Calculated properties

Ag5Mg4Ti (P4/mmm); r2SCAN+SOC; DOS within ~0.2 eV of EF: 0.408 states/eV per atom; largest local spin magnetic moment μ_spin: 0.844 μB; maximum magnitude of the site-projected orbital moment: 0.005 μB
MgCdHg2Se4 (P4mm); hybrid DFT (HSE06); DOS within ~0.2 eV of EF: 0.204 states/eV per atom
tetragonal BaCoS2; DFT-PBEsol; DOS within ~0.2 eV of EF: 0.722 states/eV per atom; spin polarization around the Fermi energy: -4.34 %; largest local spin magnetic moment μ_spin: 0.091 μB [experimental value: ordered moment 3 μB (for Co, roughly, by neutron diffraction, on a powder)]
Ir3Te2 (R32), in the Pt3Te2 lattice; hybrid DFT (HSE06); DOS within ~0.2 eV of EF: 0.471 states/eV per atom